First-principles data

| Crystal | Space group | System | Method | Remark | Result | measured |
|---|---|---|---|---|---|---|
| BiGaO3 | R3c | -2.25% biaxial strain in the (0001) plane, other dimensions held | PET-OMAD-S (machine-learned potential) | - | energy relative to the unstrained cell 15.28 meV/atom; mean in-plane stress, positive in tension -9.487 GPa | - |
| GeSiO4 | Cmmm | - | rev-vdW-DF2 | - | volume 8.8 Å³ per atom | - |
| tetragonal CoFeNdGe₂ | I4̄m2, no. 119 | - | SevenNet-l3i5 (machine-learned potential) | - | volume 16.8 Å³ per atom | - |
| rhombohedral Ag₅NBr₂ | R3̄m, no. 166 | - | GGA-PBE | - | volume 21.8 Å³ per atom | - |
| AlInO3 | P63/mmc | - | GGA-PBEsol | without LO-TO splitting | highest zone-center phonon 760 cm⁻¹ | - |
| cubic NiCoSi | F4̄3m, no. 216 | on the lattice of PtNiSi | PET-OMat-S (machine-learned potential) | - | lowest optical phonon at the zone centre (negative if imaginary) 163.5 cm⁻¹ | - |
| cubic MoNiSr₂O₆ | Fm3̄m, no. 225 | at 4.5 GPa | GGA-PBE | - | lattice constant a 7.849 Å; density 5.851 g/cm³; mean distance to the nearest neighbour 2.097 Å; mean distance from the Ni site to its 6 nearest neighbours 2.009 Å | - |
| Al4P3As | Amm2 | +2.4% uniaxial strain along [010] | r²SCAN | - | static dielectric constant 9.8 | - |
| monoclinic ordered MoS₁.₇₅Se₀.₂₅ | Pm, no. 6 | -1.5% biaxial strain in the (001) plane | PBE+D3(BJ) | - | energy relative to the unstrained cell 6.980 meV/atom; mean in-plane stress, positive in tension -4.231 GPa | - |
| cubic V₂Nd₂O₇ | Fd3̄m, no. 227 | -3% biaxial strain in the (001) plane | GGA-PBEsol | - | volume 11.3 Å³ per atom | - |
| trigonal ordered GaP₀.₅As₀.₅ | P3m1, no. 156 | P3m1 order with 33% unlike pairs | GW (G₀W₀@PBE) | - | calculated band gap 1.81 eV | GaP0.5As0.5 (alloy, F-43m): band gap 2.05 eV |
| 4H-ZnS | P63mc | +0.8% biaxial strain in the (0001) plane | PET-MAD-S 1.6 (machine-learned potential) | - | volume 19.8 Å³ per atom | unstrained ZnS (4-layer polytype, P63mc): volume 19.81 Å³/atom (diffraction) |
| tetragonal ordered Ge₀.₂₅Si₀.₇₅O₂ | P4̄, no. 81 | +1% uniaxial strain along [100] | PET-OMAD-S (machine-learned potential) | - | volume 15.4 Å³ per atom | - |
| orthorhombic Ti₂ZrHfO₈ | C222, no. 21 | +2% biaxial strain in the (100) plane | vdW-DF | - | volume 13.6 Å³ per atom | - |
| trigonal Ti₂SnCGe₂ | P3m1, no. 156 | - | rev-vdW-DF2 | - | density of states within about 0.2 eV of the Fermi level 0.564 states/eV per atom | - |
| In2Ga2As3Bi | P3m1 | - | PET-OMat-S (machine-learned potential) | - | shear modulus (Hill average) 17.67 GPa; Young's modulus (Hill average) 46.61 GPa; elastic constant C11 61.05 GPa; elastic constant C12 29.77 GPa; elastic constant C13 30.84 GPa; elastic constant C33 86.63 GPa | - |